DFT results

[MACE-MPA-0 (machine-learned potential)] AgAlTe2 (R3m): mean atomic volume = 32 A^3/atom [experiment: AgAlTe2 (I-42d): volume = 29.31 Å³/atom (diffraction)]
[DFT (PBEsol)] Ca2Cd6SiGe (P4mm), -0.8% uniaxial strain along [001]: mean atomic volume = 23 A^3/atom
[r2SCAN meta-GGA] KBiZr2O6 (Fm-3m) (remark: doubtful): mean atomic volume = 14 A^3/atom
[PBE+D3(BJ)] zirconium tetrachloride (P2/c), at 3 GPa: mean atomic volume = 24 A^3/atom [experiment: ZrCl4 (P2/c) at ambient pressure: volume = 27.82 Å³/atom (diffraction)]
[PET-OMat-S (machine-learned potential)] PdNi9Al2 (P4/mmm), -2% biaxial strain in the (001) plane: mean atomic volume = 11 A^3/atom
[r2SCAN meta-GGA] IrGe (Pnma), -0.5% biaxial strain in the (001) plane: mean atomic volume = 16 A^3/atom [experiment: unstrained IrGe (Pnma): volume = 15.37 Å³/atom (diffraction)]
[DFT (PBE)] In6PNAs4 (Pmm2), +2.4% biaxial strain in the (001) plane: mean atomic volume = 27 A^3/atom
[SevenNet-l3i5 (machine-learned potential)] titanium orthosilicate (R-3m): mean atomic volume = 21 A^3/atom
[WC] PdNiSi2 (P2_1/m), -1.5% biaxial strain in the (001) plane: mean atomic volume = 13 A^3/atom
[DFT-LDA] hcp titanium: mean atomic volume = 16 A^3/atom [experiment: volume = 17.66 Å³/atom (diffraction)]
[PET-OMat-S (machine-learned potential)] aluminum sulfide (R-3): mean atomic volume = 18 A^3/atom
[PW91] BaFCl (P4/nmm): mean atomic volume = 24 A^3/atom [experiment: volume = 23.56 Å³/atom (diffraction)]
[DFT (PBEsol)] Zn2GeSiN4 (Pc), -3% biaxial strain in the (010) plane: mean atomic volume = 10 A^3/atom
[PET-OMAD-S (machine-learned potential)] GaAl5N4As2 (P3m1), +3% biaxial strain in the (0001) plane: mean atomic volume = 14 A^3/atom
[Tersoff (force field)] high quartz (silica), +2.4% biaxial strain in the (0001) plane: mean atomic volume = 15 A^3/atom [experiment: unstrained SiO2 (P6222): volume = 13.23 Å³/atom (diffraction)]
[PET-OMat-S (machine-learned potential)] InGa4As5 (R3m), +1.6% uniaxial strain along [1-100]: mean atomic volume = 25 A^3/atom